| Formula | Space group | System | Method | Remark | Result | experimental value |
|---|---|---|---|---|---|---|
| Ba<sub>2</sub>BiTaO<sub>6</sub> | #123 | - | PBEsol | - | volume per atom 16 Å3/atom | - |
| Ni<sub>6</sub>TlAlN<sub>2</sub> | #123 | +1.5% (001) biaxial strain | PBEsol | - | DOS near E<sub>F</sub> (about ±0.2 eV) 0.561 states/eV per atom; energy relative to the unstrained structure 4.574 meV/atom; mean biaxial stress (tension positive) 4.479 GPa | - |
| ThPt2 | Fd-3m | - | MACE-MPA-0 (machine-learned potential) | - | isotropic aggregate V<sub>P</sub> 3.622 km s⁻¹; polycrystalline transverse sound velocity 1.523 km s⁻¹; θ<sub>D</sub> from elastic constants 189.0 K | - |
| zirconium titanate | #11 | 3 GPa | r²SCAN | doubtful: the cell's symmetry or starting geometry may have kept it from a lower structure | a-axis length 6.247 angstrom; lattice parameter b 3.666 angstrom; length of lattice vector c 6.589 angstrom; crystallographic density D<sub>x</sub> 5.176 g/cm³; mean nearest-neighbour distance 1.907 angstrom; distance from titanium to the closest atom in its first coordination shell 1.770 angstrom | ZrTiO4 (orthorhombic, Pbcn) at ambient pressure: density = 5.15 g/cm³ (theoretical density from unit cell) |
| magnesium germanide | #225 | lattice parameters set to Mg<sub>2</sub>Sn values | PET-MAD-S 1.6+D3(BJ) (machine-learned potential) | - | G<sub>H</sub> 29.33 GPa; Young's modulus (Voigt–Reuss–Hill average) 64.97 GPa; C11 76.05 GPa; C12 3.37 GPa; C44 25.41 GPa; Poisson's ratio (Voigt–Reuss–Hill average) 0.108 | unstrained Mg2Ge (Fm-3m): shear modulus = 46.9 GPa (single crystal, isotropic average of measured single-crystal elastic constants), C11 = 117.9 GPa, C12 = 23 GPa (sound velocities), C44 = 46.5 GPa |
| Nb<sub>4</sub>C<sub>3</sub>Ge | #194 | - | PET-OMat-S (machine-learned potential) | - | volume per atom 13 Å3/atom | - |
| MoW<sub>4</sub>Ge<sub>3</sub>Si<sub>7</sub> | #8 | - | PBEsol | - | crystallographic density D<sub>x</sub> 9.992 g/cm³; mean nearest-neighbour distance 2.599 angstrom; a-axis length 19.93 angstrom; lattice parameter b 4.573 angstrom; length of lattice vector c 4.572 angstrom; angle between the a and c axes of the conventional cell 96.58 deg | - |
| BiNiO3 | R3c | +1% biaxial strain in the (0001) plane | PET-OMAD-S (machine-learned potential) | - | energy relative to the unstrained structure 1.979 meV/atom; mean biaxial stress (tension positive) 2.872 GPa | - |
| Cd2In3GaO8 | R-3m | - | PBEsol | - | crystallographic density D<sub>x</sub> 6.839 g/cm³; mean nearest-neighbour distance 2.101 angstrom; a-axis length 6.457 angstrom; length of lattice vector c 15.47 angstrom; average Ga-site bond length (6 nearest neighbors) 2.043 angstrom | - |
| TaCrH | #38 | - | LDA | - | calculated band-gap energy 0.0 eV | - |
| LiGaSSe | P-6m2 | on the lattice of InGaSSe | PBE+D3(BJ) | - | DOS near E<sub>F</sub> (about ±0.2 eV) 0.551 states/eV per atom | - |
| aluminum nitride | - | - | vdW-DF-cx | - | enthalpy of formation -1.6 eV/atom | formation enthalpy = -318 kJ/mol (298 K, Kubaschewski thermochemical tables) |